crystal; space group; case; measured; method; remark; result
Al₅V; -; (101̄0)-oriented film, ~13 Å thick ({11-20} of the parent hexagonal lattice); -; PBEsol+DMFT; -; "largest long-lived d-shell local moment in the paramagnetic state 3.036 μ_B; largest instantaneous d-shell magnetic moment 3.325 μ_B"
InPd₂RhSc₄; R3̄m; neutral Pd(In), periodic cell with 32 atoms; -; DFT (PBEsol); -; average DOS within approximately ±0.4 eV of the Fermi level 0.664 states/eV per atom
Ag₂GaInZn₂; Pm; -; -; BEEF-vdW; -; "average DOS within approximately ±0.4 eV of the Fermi level 0.346 states/eV per atom; AgZnGa–AgZnIn mixing energy (P3m1 endmembers as reference) 4.779 meV atom⁻¹"
InLa₂LiMg₃Pt; Cm; -; -; r2SCAN meta-GGA; -; average DOS within approximately ±0.4 eV of the Fermi level 0.598 states/eV per atom
LuSeO3F; P21/m; (010) surface, 10.3 Å film; -; r2SCAN meta-GGA; -; EA 2.8 eV
(010) Ba₄Ca₂Sr₃ surface; C2/m; t_film = 6.7 Å; -; vdW-DF3-opt2; doubtful: it includes the strain energy of another functional's geometry; surface energy 0.4 J/m2
(101) BaIn₂Te₄ surface; P4/nbm; t_film = 10.9 Å; -; r2SCAN meta-GGA; -; EA 4.1 eV
(101) Ag₄PdZn₅ surface; P4/mmm; t_film = 9.1 Å; -; DFT (PBEsol); -; work function Φ 4.1 eV
Rh2Al5; P63/mmc; Ti substituting for Rh (12-fold site), 1 in 8; -; r2SCAN meta-GGA; -; energy of substitution 3.0 eV
S₅TeZr₃; P31m; -; -; HISS; -; calculated lowest direct bandgap 2.127 eV
CuHfPd; P4/mmm; -; -; MACE-MPA-0 (machine-learned potential); without LO-TO splitting; highest-frequency Γ mode without LO–TO splitting 166 cm⁻¹
(100) BaCoO₈Te₂ surface; C2/m; t_film = 4.2 Å; -; r2SCAN meta-GGA; -; largest atomic spin magnetic moment 0.753 μ_B
B3PAsSb; Cm; (010) surface, 6.8 Å film; -; DFT-LDA; -; EA 5.1 eV
(112̄0) BaCaCu₂Si₂ surface; P3̄m1; t_film = 6.1 Å; -; vdW-DF3-opt1; -; work function Φ 3.2 eV
FeRh2Ge; -; (100) film, about 8 Å thick (on the ordered crystal's own axes); -; HSE12; -; "average DOS within approximately ±0.2 eV of the Fermi level 0.272 states/eV per atom; spin polarisation of the electronic states near the Fermi level 15.01 %; largest atomic spin magnetic moment 3.687 μ_B"
Ga₂LaPdRh; P4/nmm; neutral Vac(Rh), periodic cell with 30 atoms; -; mBEEF; -; average DOS within approximately ±0.4 eV of the Fermi level 0.535 states/eV per atom
(112̄0) CdMg₂O₄Zn surface; P3m1; t_film = 8.3 Å; -; HSEsol; -; calculated lowest direct bandgap 2.840 eV
Ta3B2; P4/mbm; -; -; DFT (PBEsol); -; average DOS within approximately ±0.4 eV of the Fermi level 0.278 states/eV per atom
(101) Ag₅HfMg₄ surface; P4/mmm; t_film = 12.5 Å; -; r2SCAN meta-GGA; -; average DOS within approximately ±0.2 eV of the Fermi level 0.468 states/eV per atom
La₃Ni₂RhSn₃; P6̄2m; -; -; HSE06 hybrid DFT; doubtful: it includes the strain energy of another functional's geometry; ΔHf -0.8 eV/atom
(110) Mo₄NbW₂ surface; Fmmm; t_film = 6.4 Å; -; DFT (PBEsol); -; average DOS within approximately ±0.2 eV of the Fermi level 0.982 states/eV per atom
Ce2SeF4; R-3m; -; a = 4.144, c = 23.09 Å (X-ray diffraction); DFT (PBEsol); -; "unit-cell edge length a 4.092 Å; unit-cell edge length c 22.73 Å; density 6.577 g/cm3; mean nearest-neighbour distance 2.480 Å; minimum nearest-neighbour distance 2.371 Å"
GeTi₂; I4/mcm; -; -; DFT (PBEsol); -; average volume per atom 16 Å³ per atom
Cl₆IrMn; C2; two-dimensional structure, 1 ML; -; r2SCAN+rVV10; -; ΔHf -1.0 eV/atom